1. GeSiO4 in C2, at 12 GPa: MACE-MPA-0 (machine-learned potential) volume 12.3 Å³/atom
2. NaBiSe2 in Imma: PET-OMat-S (machine-learned potential) shear modulus (Hill average) 21.49 GPa, Young's modulus (Hill average) 53.50 GPa, highest zone-centre vibration of the computed cell 171.2 cm⁻¹, energy relative to the R-3m order 61.65 meV/atom, Poisson's ratio (Hill average) 0.245, longitudinal speed of sound in a polycrystal 3.255 km/s
3. SnSi3O8 in C2, pressurized to 9 GPa: PBEsol volume 11.3 Å³/atom
4. LaAsP2 in C2/m, +3% biaxial strain in the (010) plane, other dimensions held: r2SCAN density of states within about 0.2 eV of the Fermi level 0.475 states/eV per atom, energy relative to the unstrained cell 19.54 meV/atom, mean in-plane stress, positive in tension 4.570 GPa
5. CdZnSe2 in R3m, +3% biaxial strain in the (0001) plane: LDA calculated band gap 0.49 eV; vs lab value: unstrained CdZnSe2 (alloy, F-43m): band gap 2.1 eV (experimental value quoted from Adachi's 2009 compilation)
6. Cs3CoZn2F9 in P63/mmc: PBE+U lattice constant a 6.188 Å, lattice constant c 14.91 Å
7. KLaRu2O6 in Amm2: PBEsol longest distance from O to its first shell of neighbours 2.056 Å
8. CsLiO in P6_3/mmc: MACE-MPA-0 (machine-learned potential) shear modulus (Hill average) 20.38 GPa, Young's modulus (Hill average) 51.47 GPa, elastic constant C11 70.77 GPa, elastic constant C12 27.84 GPa, elastic constant C13 11.74 GPa, elastic constant C33 81.23 GPa
9. PtS2 in P-3m1: PBE+D3(BJ) elastic constant C44 48.85 GPa
10. Cs2YAgCl6 in Fm-3m: PBEsol density 3.799 g/cm³, mean distance to the nearest neighbour 2.839 Å, lattice constant a 10.57 Å, mean distance from the Y site to its 6 nearest neighbours 2.606 Å; vs lab value: a = 10.693 Å (elpasolite (cubic K2NaAlF6 type), powder X-ray diffraction)
11. Y3TaO7 in Cmme: PBE energy of formation -3.20 eV/atom
12. ReMn5Pt2 in Amm2: MACE-MPA-0 (machine-learned potential) shear modulus (Hill average) 78.42 GPa, Young's modulus (Hill average) 193.9 GPa, Poisson's ratio (Hill average) 0.236, longitudinal speed of sound in a polycrystal 4.186 km/s, transverse speed of sound in a polycrystal 2.460 km/s, elastic Debye temperature 339.8 K
13. Ta2WCN2 in Amm2, +1.5% axial strain in the [010] direction: PBE density of states within about 0.2 eV of the Fermi level 0.147 states/eV per atom, energy relative to the unstrained cell 3.316 meV/atom, uniaxial stress, positive in tension 6.190 GPa
14. AlB3N4 in P-4m2, biaxial ε∥ = -1.5%, (110) plane: r2SCAN lattice constant a 2.664 Å, lattice constant c 7.649 Å, density 3.533 g/cm³, mean distance to the nearest neighbour 1.615 Å, shortest distance from Al to its first shell of neighbours 1.799 Å, longest distance from Al to its first shell of neighbours 1.799 Å
15. SrCaTi2O6 in I-42m, applied [100]–[001] shear of +3%: PBEsol lowest optical phonon at the zone centre (negative if imaginary) -52.96 cm⁻¹
16. Mg3Fe4Al2 in P-1: PBE volume 14.9 Å³/atom